Simulation summary

Within r2SCAN, cubic Co₄Fe₃Mn [Im3̄m] is found to have a modulus of elasticity in shear of 126 GPa and an elastic modulus of 314 GPa.
rhombohedral BiNaTe₂ [R3̄m] was studied in r2SCAN, where its bulk modulus B0 equals 30 GPa.
Experimentally, ZrNi5 (AuBe5 type, F-43m) has a band gap of 0 eV (a metal, no gap). Within r²SCAN+DMFT at 600 K with a fixed double counting, paramagnetic, AuBe5-type ZrNi5 [F-43m] (double counting: fixed, kelvin: 600) is found to have a band gap of the paramagnetic state from DMFT of 0.0 eV.
Within r2SCAN, monoclinic InMgF₅ [C2/c] is found to have a volume per atom of 14.3 Å³ per atom.
Within r2SCAN, the (110) surface of KAlTe2 [I4/mcm] is found to have a surface formation energy of 0.18 J m-2.
monoclinic Ti₃AlNaO₈ [Cm] was studied in the study of doping limits (r²SCAN, against HSE06's band edges), where its depth of the n-type pinning level below the bottom of the conduction band equals 0.68 eV and its p-type Fermi level limit above Ev equals 2.48 eV.
the triclinic SnIn₅Sb₃Te(21̄0) surface [P1] was studied in HSE06, as a correction to r²SCAN+rVV10, where its HSE06 ionisation potential (IP) equals 4.73 eV and its hybrid-functional (HSE06) electron affinity at the most stable facet equals 4.20 eV.
Within r²SCAN+U, triclinic OsCr₇Nd₈O₂₄ [P1̄] is found to have a ΔHf of -3.03 eV atom⁻¹.
Within r2SCAN, hexagonal Ca₅Sb₃ [P6₃/mcm] is found to have a modulus of elasticity in shear of 27 GPa and an elastic modulus of 66 GPa.
orthorhombic Rh₆HfSc₅ [Cmmm] was studied in r2SCAN, where its theoretical density equals 8.46 g/cm³, its decomposition energy (negative if stable) equals 0 meV per atom, its cohesive energy of the solid equals 5.98 eV atom⁻¹ and its total DOS at the Fermi energy equals 0.49 per eV per atom.
As measured, WZnSrBaO6 (Fm-3m) has a band gap of 3.5 eV (powder, 295 K, diffuse reflectance). cubic WZnSrBaO₆ [F4̄3m] was studied in HSE06, where its theoretical Eg (direct) equals 4.58 eV.
Within HSE06+D3, LiCaAs [Pnma] is found to have a theoretical Eg (direct) of 1.61 eV, a theoretical band gap with SOC of 1.55 eV, a theoretical density of 3.57 g/cm³ and a decomposition energy (negative if stable) of -107 meV per atom.
tetragonal V₂MgO₄ [I4₁/a] was studied in r²SCAN+U (on a learned potential's structures, which DFT didn't relax again where its forces were small, with any size correction from that potential's own relaxations), where its activation barrier for interstitial hydrogen migration in three dimensions equals 0.399 eV.
orthorhombic Th₅GeSe₄ [Immm] was studied in r²SCAN+rVV10, where its theoretical density equals 9.74 g/cm³, its decomposition energy (negative if stable) equals 5 meV per atom, its cohesive energy of the solid equals 6.28 eV atom⁻¹ and its total DOS at the Fermi energy equals 0.64 per eV per atom.
trigonal Na₂Al₂O₇B₂ [P3̄1c] was studied in HSE06, where its theoretical bandgap equals 6.11 eV.
Within r²SCAN+rVV10, the V_Ag⁰ defect in orthorhombic Ag₂GeSeS₂ [Cmc2₁] (Ag-rich chemical potentials) is found to have an energy of formation of 0.71 eV.